When TiSiO4 (titanium orthosilicate) in Cmmm is calculated with revTPSS, the atomic volume is 9.3 A^3/atom.

When TlClBr2 in P1 is calculated with r2SCAN+D3(BJ), the atomic volume is 31.4 A^3/atom.

We ran MACE-MPA-0 (machine-learned potential) on CdHgZnSe3 in Cc and found that its atomic volume is 28.1 A^3/atom.

When Ta5V in Cmmm ((010) biaxial strain, ε = +0.75%) is calculated with HSE, the atomic volume is 17.5 A^3/atom.

When MnIrBr6 in R-3 is calculated with GGA-PBEsol, the atomic volume is 23.9 A^3/atom.

When Na2SrSnI6 in R3 is calculated with r²SCAN, the atomic volume is 41.5 A^3/atom.

When Hf2Mn3Ir in R-3m ((11-20) biaxial strain, ε = -3%) is calculated with HSE (remark: not the ground state; doubtful), the atomic volume is 16.2 A^3/atom.

Experiment gives PdGa (P213) a volume of 14.68 Å³/atom (295 K, diffraction). When PdGa in Pm-3m is calculated with GGA-PBEsol, the atomic volume is 14.4 A^3/atom.

When Ba2GaNbO6 in Fm-3m is calculated with MS1, the atomic volume is 13.2 A^3/atom.

When Ca2TaO3 in C2/m is calculated with HSEsol, the atomic volume is 11.9 A^3/atom.

When Ta2GaC MAX phase is calculated with r²SCAN, the atomic volume is 14.2 A^3/atom.

We ran MACE-MPA-0 (machine-learned potential) on LuOsH6 in R-3m and found that its atomic volume is 7.8 A^3/atom.

We ran HISS on TaAu4 in C2/m and found that its atomic volume is 17.1 A^3/atom.

As measured, V2O3 (R-3c) has a volume of 9.91 Å³/atom (diffraction). We ran r2SCAN+rVV10 on corundum-type V2O3 in R-3c and found that its atomic volume is 9.9 A^3/atom.

We ran HSE on La2CoIrGe2 in P-4m2 (remark: doubtful) and found that its atomic volume is 22.0 A^3/atom.

Experiment gives SnO (P4/nmm) a volume of 17.48 Å³/atom (diffraction). We ran rVV10 on SnO (tin monoxide) in Pmn21 and found that its atomic volume is 19.6 A^3/atom.

We ran MACE-MPA-0 (machine-learned potential) on LuSiS in P4/nmm and found that its atomic volume is 18.6 A^3/atom.

We ran PET-OMAD-S (machine-learned potential) on ordered Sn0.5Ge2.5Pb in Cmm2 and found that its atomic volume is 28.5 A^3/atom.

When PdAuZn in Cm ((001) biaxial strain, ε = -0.75%) is calculated with HSE, the atomic volume is 15.3 A^3/atom.

When Ti2Mo2C3N in Cmmm is calculated with HSE12s, the atomic volume is 9.9 A^3/atom.

We ran HSE on Cs2Ta2TeSSe4 in P1 and found that its atomic volume is 32.9 A^3/atom.

We ran r2SCAN+D3(BJ) on HfSn2Te6 in P-3m1 ((0001) biaxial strain, ε = +1%) and found that its atomic volume is 32.5 A^3/atom.

We ran LDA on Mo2CuAl in P4/mmm and found that its atomic volume is 13.9 A^3/atom.

When MgYSn2 in P4/mmm is calculated with SCAN, the atomic volume is 24.4 A^3/atom.

We ran GGA-PBEsol on In3Al2P2As3 in R3m ((0001) biaxial strain, ε = -0.5%) and found that its atomic volume is 24.7 A^3/atom.

When AgAu2O2 in C2/m is calculated with GGA-PBEsol, the atomic volume is 16.1 A^3/atom.

When Ga3AlAs2Sb2 in Pmm2 is calculated with GGA-PBEsol, the atomic volume is 25.6 A^3/atom.

We ran PET-MAD-S 1.6 (machine-learned potential) on MgZr2Al in I4/mmm and found that its atomic volume is 20.5 A^3/atom.

When CsKNa2S2 in P4mm is calculated with GGA-PBEsol, the atomic volume is 27.6 A^3/atom.

As measured, NiTe2 (P-3m1) has a volume of 22.94 Å³/atom (diffraction). We ran r²SCAN on NiTe2 (nickel ditelluride) in Pnnm and found that its atomic volume is 22.8 A^3/atom.

As measured, Se (P3121) has a volume of 27.10 Å³/atom (diffraction). We ran LDA on gray selenium (remark: doubtful: it relaxed to a cell whose proportions differ from the given one's by over 8%) and found that its atomic volume is 22.8 A^3/atom.

In the lab, unstrained Pt (Fm-3m) shows a volume of 15.08 Å³/atom (diffraction). When Pt in Fm-3m (-0.5% biaxial strain in the (110) plane) is calculated with EAM (force field), the atomic volume is 15.0 A^3/atom.